Simulation summary

HSE06 gives Bi2 O6 Sn1 Sr1 (R32) a theoretical lowest direct band-gap energy E_dir of 1.576 eV. MACE-MPA-0 (machine-learned potential) gives Sr2HfTiO6 (Amm2) a compression modulus of 134 GPa. PBEsol gives titanium orthosilicate (TiSiO4) (Pmn21) (lattice fixed to that of SnSiO4) a directionally averaged hole effective mass (harmonic mean) of 1.609 m₀. PBE gives ordered Hf0.75Ti0.25W2 (R3m) a volume of 18.2 Å³/atom. In experiments on Sb (Pm-3m) at ambient pressure, the volume is 31.55 Å³/atom (diffraction). MACE-MPA-0 (machine-learned potential) gives simple cubic elemental antimony (1 GPa) a volume of 29.3 Å³/atom. SevenNet-0 (machine-learned potential) gives Nd1 Pd2 Si2 (I4/mmm) (under biaxial strain of +1.6% in the (001) plane) a strain energy Es of 3.651 meV atom⁻¹ and an average in-plane normal stress (+ tensile, − compressive) of 2.014 GPa. PBE+D3 predicts that SrSnO3 (R-3) (-3% uniaxial strain along [0001], other dimensions held) has a strain energy Es of 6.268 meV atom⁻¹ and a uniaxial stress (+ tensile, − compressive) of -4.399 GPa. SevenNet-0 (machine-learned potential) predicts that B3 Cr1 Ti1 (Cmcm) has an E_form of -0.68 eV/atom. PBE gives Al1 B2 N3 (R32) an E_form of -0.74 eV/atom. PBEsol gives CdAs2 (I4122) (+2% biaxial strain in the (001) plane) a lowest zone-center optical phonon frequency (negative if imaginary) of 47.72 1/cm. PBE+D3(BJ) gives molybdenum sulfoselenide (MoSeS) (C2/m) (under biaxial strain of -2% in the (100) plane) an a of 25.68 Å, a unit-cell edge length b of 3.148 Å, a unit cell dimension c of 5.440 Å, a density of 6.372 g/cc, a ⟨dNN⟩ of 2.427 Å and a shortest Mo nearest-neighbour distance of 2.381 Å. HSE06@PBE predicts that AlGa3P4 (Cm) has a theoretical lowest direct band-gap energy E_dir of 2.313 eV. PBEsol predicts that Ba2 O6 Pb1 Zr1 (Fm-3m) (remark: doubtful) has a directionally averaged hole effective mass (harmonic mean) of 1.203 m₀. TPSS gives La2 O6 Pb1 Sn1 (P4/mmm) (remark: doubtful) a density of states within about 0.2 eV of the Fermi energy of 0.684 states/eV per atom. SCAN predicts that Sn1 Ti3 (Pm-3m) (+0.75% [001] uniaxial strain) has a theoretical E_gap of 0.00 eV. r²SCAN predicts that yttrium orthoniobate (YNbO4) (P2/c) has a VRH shear modulus G of 70.34 GPa, an E_Hill of 184.4 GPa, a Poisson's ratio (Hill) of 0.310, a polycrystalline P-wave velocity of 6.779 km/s and a polycrystalline transverse sound velocity of 3.554 km/s. PBE gives ordered Mg0.25Hg0.75O (P3m1) a volume of 16.7 Å³/atom. LDA gives Ru3 Si3 V1 Zr2 (Amm2) (sheared by +5.4% between the [100] and [010] axes) a density of states within about 0.2 eV of the Fermi energy of 0.761 states/eV per atom and a largest on-site spin moment of 0.000 Bohr magnetons. r²SCAN0 predicts that Nb1 O6 Sc1 Sn2 (Amm2) has a theoretical lowest direct band-gap energy E_dir of 4.384 eV. PBEsol gives Na1 P1 Zn1 (P4/nmm) (+1.5% [001] uniaxial strain) a volume of 18.5 Å³/atom. GFN1-xTB (tight binding) predicts that Nb1 S4 W1 (P-6m2) (under biaxial strain of +1% in the (0001) plane) has a density of states within about 0.2 eV of the Fermi energy of 0.761 states/eV per atom, a strain energy Es of 2.163 meV atom⁻¹ and an average in-plane normal stress (+ tensile, − compressive) of 1.827 GPa. vdW-DF-cx gives Mo1 S4 V1 (P-6m2) a net spin moment of 0.12 μB per atom. r²SCAN gives Cd2 In1 O5 Y1 (P63/mmc) a theoretical E_gap of 1.44 eV. PBEsol predicts that Pb2ZrTiO6 (P4mm) has an E_form of -2.49 eV/atom.